Q: What does optB88-vdW give for Ni2SiO4 [Fd-3m] (-1.6% biaxial strain in the (110) plane)?
A: The magnetic moment is 0.57 μB/atom.

Q: What does PBEsol give for HgNiRhCd [F4̄3m, No. 216] (fixed CdRhNiIn cell)?
A: The magnetic moment is 0.00 μB/atom.

Q: What does PBEsol give for Pd₂LaEuSb₂ [P3̄m1, No. 164]?
A: The magnetic moment is 1.11 μB/atom.

Task: estimate the PBEsol+SOC result for Al₂Co₂SiGe [Imma, No. 74].
Answer: magnetic moment 0.14 μB/atom

Task: estimate the HSE06 result for GaNiFeMn [F4̄3m, No. 216].
Answer: magnetic moment 1.86 μB/atom
Experiment gives it a saturation moment per atom of 0.8625 μB (5 K, SQUID magnetometry).

Q: What does r²SCAN+D3(BJ)-ATM give for WVSe₃Te [P3m1, No. 156]?
A: The magnetic moment is 0.16 μB/atom.

Q: What does PBEsol+SOC give for IrFeSrSe₆ [P312, No. 149]?
A: The magnetic moment is 0.12 μB/atom.

Task: estimate the HSE06 result for L10 PtNi.
Answer: magnetic moment 0.76 μB/atom
Measurements on Ni0.5Pt0.5 (alloy, Fm-3m) find a saturation moment per atom of 0.22 μB (average moment per atom).